Computed values

tetragonal Hf₂V₂SiGe in I4mm by r2SCAN meta-GGA -> computed band gap 0.0 eV
R-phase NiTi in P3̄ by HISS -> computed band gap 0.0 eV; vs measured: NiTi (phase not stated): band gap 0 eV (metallic, no gap)
hexagonal Zr₃Co₂PdAl₃ in P6̄2m by TPSS -> computed band gap 0.0 eV
Ca3Fe2O5Br2 in I4/mmm by PBEsol+DMFT -> computed band gap 2.2 eV
monoclinic CrTa₄ZrB₆ in P2/m by HSE12s -> computed band gap 0.0 eV
Sn5Ge3O8 in P4mm, +2.4% biaxial strain in the (001) plane by vdW-DF-cx -> computed band gap 0.7 eV
orthorhombic PtCuF₄ in Immm by r2SCAN+D3(BJ) -> computed band gap 0.0 eV
Hf3TiPt6 in Amm2, -0.5% biaxial strain in the (001) plane by DFT (PBEsol) -> computed band gap 0.0 eV
orthorhombic Cl (chlorine) in Cmce by PBEsol+D3 -> computed band gap 2.2 eV
cubic Sr₃CaSe₄ in Pm3̄m, +1.12% shear strain between [110] and [001] by BLYP -> computed band gap 2.4 eV
kesterite CZGS by HSE06 hybrid DFT -> computed band gap 2.0 eV; vs measured: band gap 2.25 eV (single crystal, spectroscopic ellipsometry at room temperature)
C4H2N10O7 in Pc, at 3 GPa by rVV10 -> computed band gap 2.0 eV
rhombohedral CdMg₃Se₂Te₂ in R3m by r2SCAN+rVV10 -> computed band gap 1.7 eV
trigonal LiCrSe₂ in P3̄m1 by r2SCAN0 -> computed band gap 2.3 eV
YbNi2As2 in I4/mmm by r2SCAN meta-GGA -> computed band gap 0.0 eV
cubic Li₃Sn in Fm3̄m by N12-SX -> computed band gap 0.0 eV
trigonal CaMn₂As₂ in P3̄m1 by N12 (remark: not the ground state) -> computed band gap 0.0 eV
trigonal Sn₂Si₅C in P3m1 by v2-sregTM -> computed band gap 0.0 eV
orthorhombic In₂AlBP₄ in Amm2 by HSE06 hybrid DFT -> computed band gap 1.0 eV
SrInN in P4/nmm by r2SCAN+rVV10 -> computed band gap 0.0 eV
Hf₄ZrSe₁₀, free-standing 2D crystal, +0.75% biaxial strain in its plane by HISS+SOC -> computed band gap 1.6 eV
Lu2Si2O7 in C2/m, at 4.5 GPa by HSE06 hybrid DFT -> computed band gap 6.6 eV; vs measured: Lu2Si2O7 (C2/m) at ambient pressure: optical gap 7.15 eV (10 K, exciton peak in synchrotron VUV luminescence excitation)
NbPtSTe3 in P3m1 by HSE06 hybrid DFT -> computed band gap 0.0 eV
HgB2C8N8 in P-3m1, on the lattice of ZnB2C8N8 by HSE06+D3(BJ) -> computed band gap 6.1 eV
cubic Cs₆TeSO₈F₂ in F4̄3m, +3% biaxial strain in the (111) plane by DFT (PBEsol) -> computed band gap 2.3 eV
orthorhombic LiAuSe in Cmcm by HSEsol -> computed band gap 1.6 eV
monoclinic Mg₂SnO₄ (magnesium orthostannate) in C2/m by CAM-B3LYP -> computed band gap 7.4 eV
monoclinic Y₃ScGa₂Se₆ in Cm, -0.8% biaxial strain in the (100) plane by r2SCAN meta-GGA -> computed band gap 0.0 eV
cubic VGaF₃ in Pm3̄m, +2% biaxial strain in the (001) plane, other dimensions held by HSE06 hybrid DFT -> computed band gap 1.9 eV
tetragonal Ta₂Co in I4/mcm, +1% biaxial strain in the (110) plane by r2SCAN meta-GGA -> computed band gap 0.0 eV; vs measured: unstrained Ta2Co (C16, I4/mcm): band gap 0 eV (a metal, no gap)
hexagonal EuGaSi in P6₃/mmc by DFT (PBEsol) -> computed band gap 0.0 eV
rhombohedral VNb₃Mo₃Al in R3 by HSE06 hybrid DFT -> computed band gap 0.0 eV